DFT results

Task: estimate the r²SCAN result for the AlTi3N2 MAX phase(10-10) surface.
Answer: DFT-r2SCAN adsorption energy of atomic fluorine -2.26 eV

Task: estimate the HSE06 result for Zn4Sn3MoP16O48 (P1).
Answer: calculated band-gap energy 3.40 eV

Q: What does HSE06 give for Tl3PO4 (P6_3, no. 173)?
A: The magnetization M is 0.00 μB per atom.

Q: What does r²SCAN give for the (111) surface of HoRhO3 (Pnma) (remark: may be polar)?
A: The specific surface energy is 2.06 J/m^2.

Task: estimate the the study of a defect in DD-RSH-CAM (in r²SCAN's lattice) result for interstitial N in Hg2CdZnS4 (I-42m).
Answer: DD-RSH-CAM donor transition level below the conduction band minimum 0.19 eV

Q: What does r²SCAN give for K2ZnAlF7 (Imma, no. 74)?
A: The enthalpy of formation is -3.29 eV/atom.

Task: estimate the r²SCAN result for the Ba3V4O13(11-1) surface (C2/c, no. 15).
Answer: IE (semilocal DFT) 6.75 eV and semilocal EA 3.37 eV

Task: estimate the r²SCAN result for the (100) surface of Sc4SbTe3 (I4/mmm).
Answer: adsorption energy of the undissociated H2 molecule with the r²SCAN meta-GGA -0.21 eV

Task: estimate the r²SCAN result for the SrLu2O4(131) surface (Cmcm, no. 63).
Answer: specific surface energy 1.19 J/m^2

Q: What does r²SCAN give for V16CSe15 (Fmm2)?
A: The maximum local moment m_max is 2.35 μ_B, the saturation magnetic polarisation Js is 0.00 T and the min(E_non-FM) − EFM is -212 meV per magnetic atom.

Q: What does r²SCAN give for Dy5S4 (R-3m, no. 166) (remark: 4f moments left out; the magnetic order is undecided)?
A: The magnetization M is 0.00 μB per atom.

Task: estimate the r²SCAN result for ThGeO4 (I41/a).
Answer: CB to CB+1 separation ΔE at the CBM k-point 0.90 eV, minimum energy spacing between the highest and second-highest valence bands near the band edge 0.00 eV, hole effective mass in the lightest direction 2.76 m0, mh* along the heaviest direction 4.69 m0, splitting between the spin-up and spin-down valence band maxima 0.00 eV and splitting between the top two valence bands at the VBM 0.00 eV

Task: estimate the r²SCAN result for Ba2PbO3 (P2_1/c, no. 14).
Answer: ρ_calc 6.98 g/cm^3, E_hull (compound itself excluded from the hull) 5 meV per atom and cohesive energy Ec 4.88 eV/atom

Q: What does r²SCAN give for the Sr2CuN2(110) surface (I4/mmm, no. 139)?
A: The workfunction is 2.94 eV.

Task: estimate the r²SCAN, against HSE06's band edges result for a Ni atom occupying a Cu lattice site (NiCu) in Cu2ZnSiTeSe3 (Cm, no. 8).
Answer: donor level below the CBM 0.92 eV, deepest defect level measured from the nearest band edge 0.41 eV and EA − EV of the dopant 1.31 eV

Task: estimate the r²SCAN result for HgCd4Te5 (R3m, no. 160).
Answer: calculated smallest direct gap 0.60 eV
In experiments on HgCd4Te5 (alloy, F-43m), the band gap is 1.05 eV (300 K, optical transmission).

Task: estimate the r²SCAN+rVV10 result for LiSH (Pcca, no. 54).
Answer: self-trapped hole level depth 1.79 eV and EST(h⁺) 0.28 eV

Task: estimate the r²SCAN result for Ti15In (P-6m2, no. 187) (non-spin-polarized).
Answer: enthalpy of formation -0.02 eV/atom

Q: What does r²SCAN give for Mg2InSbN4 (Pmn2_1, no. 31)?
A: The ρ_calc is 5.09 g/cm^3, the E_hull (compound itself excluded from the hull) is 7 meV per atom and the cohesive energy Ec is 3.89 eV/atom.

Q: What does r²SCAN give for Mg3BeTe4 (P-43m, no. 215)?
A: The G-modulus is 18 GPa and the modulus of elasticity is 46 GPa.

Q: What does r²SCAN give for the Ti3Zn2N(221) surface (P4_132, no. 213) (remark: on the TiZnN side of (221), with the saddle 0.27 eV below the gas)?
A: The dissociative adsorption barrier of gas-phase H2 (r2SCAN) is 0 eV.

Task: estimate the r²SCAN result for NbRu6Al5 (Immm, no. 71).
Answer: bulk modulus 229 GPa

Q: What does r²SCAN+D4 give for W2N3 (P6_3/mmc, no. 194)?
A: The ρ_calc is 12.12 g/cm^3, the E_hull (compound itself excluded from the hull) is 383 meV per atom and the density of states at the Fermi level is 0.37 per eV per atom.

Q: What does r²SCANh give for Pb7Sn8NbTe16 (Cm, no. 8)?
A: The ρ_calc is 7.01 g/cm^3 and the E_hull (compound itself excluded from the hull) is 53 meV per atom.

Task: estimate the r²SCAN+rVV10 result for the monoclinic WO3(10-2) surface (P2_1/c, no. 14).
Answer: specific surface energy 0.87 J/m^2

Q: What does r²SCAN give for NiPtAl2 (P4/mmm, no. 123)?
A: The mean atomic volume is 13.1 Å³/atom.

Task: estimate the the study of a defect in DD-RSH-CAM (with r²SCAN's lattice and size correction) result for the Ag interstitial (Ag_{i}) in Bi2ZnO5 (Pbca, no. 61).
Answer: DD-RSH-CAM donor transition level below the conduction band minimum 0.12 eV and defect acceptor level above the VBM (DD-RSH-CAM) 2.07 eV

Q: What does r²SCANh give for Zn16ZrTi7O32 (C2/m, no. 12)?
A: The calculated band gap including spin-orbit coupling is 2.90 eV, the ρ_calc is 5.43 g/cm^3 and the E_hull (compound itself excluded from the hull) is 41 meV per atom.

Task: estimate the r²SCAN, with faces that a learned potential relaxed and DFT didn't result for Mg2MnGa3 (Cmcm, no. 63).
Answer: 5 nm particle formation energy from slabs optimized with a machine learning potential rather than DFT -0.063 eV/atom

Task: estimate the r²SCANh result for Ba12Sr4Ti15SiO48 (Cm, no. 8).
Answer: mean atomic volume 12.6 Å³/atom

Q: What does PBEsol give for Ba16O15S (Im-3m)?
A: The mean atomic volume is 21.4 Å³/atom.

Task: estimate the r²SCAN+rVV10 result for Li2SrSiO4 (P3_121, no. 152).
Answer: magnetization M 0.00 μB per atom